First-principles data

crystal & space group & system & method & remark & mean atomic volume [Å3/atom] & experiment \\
\hline
trigonal K₃B₂Nb₃O₁₂ & P31m, trigonal & (0001)-plane biaxial strain: +2.4% & DFT-PBEsol & - & 13.6 & unstrained K3B2Nb3O12 (P31m): volume 13.16 Å³/atom (diffraction) \\
Pb6S3Se2Te & P4/mmm & at 0.5 GPa & DFT-PBEsol & - & 27.7 & - \\
orthorhombic Pb₂ZrTiO₆ & Pmm2, orthorhombic & - & DFT-PBE & - & 14.4 & - \\
hexagonal AuZn & P6₃/mmc, hexagonal & - & DFT-PBEsol & - & 18.1 & AuZn (Pm-3m): volume 15.48 Å³/atom (diffraction) \\
monoclinic SrCa₃O₄ & C2/m, monoclinic & - & DFT-PBEsol & - & 14.4 & - \\
La3Ni2Ga9 & Immm & - & DFT-PBE & - & 19.5 & - \\
BaSrZr2O6 & Fm-3m & - & DFT-PBE & - & 14.9 & - \\
orthorhombic CuHfTiP₃ & Pmm2, orthorhombic & - & PET-OMat-S (machine-learned potential) & - & 15.6 & - \\
La2Mn3AuSi4 & P-4m2 & - & DFT-r2SCAN & doubtful & 19.0 & - \\
rhombohedral VTiSiN & R3m, rhombohedral & pressurized to 1.5 GPa & DFT-PBE & - & 12.1 & - \\
Zn4SnGeSi2N8 & P1 & -1% biaxial strain in the (001) plane & DFT-PBE & - & 11.5 & - \\
PbSnTe2 & R-3m & - & DFT (LDA) & - & 31.9 & - \\
cubic GeSe & - & - & DFT (LDA) & - & 21.0 & GeSe (Pnma): volume 22.91 Å³/atom (diffraction) \\
monoclinic Ba₃Cd₂Sb₄ & C2/m, monoclinic & under uniaxial strain of +2% in the [010] direction & WC & - & 33.9 & unstrained Ba3Cd2Sb4 (C2/m): volume 34.31 Å³/atom (120 K, diffraction) \\
Bi5SbSe2Te7 & P3m1 & - & r2SCAN+D3(BJ) & - & 33.2 & - \\
SrNi4As6 & C2/c & - & DFT-PBE & - & 17.5 & - \\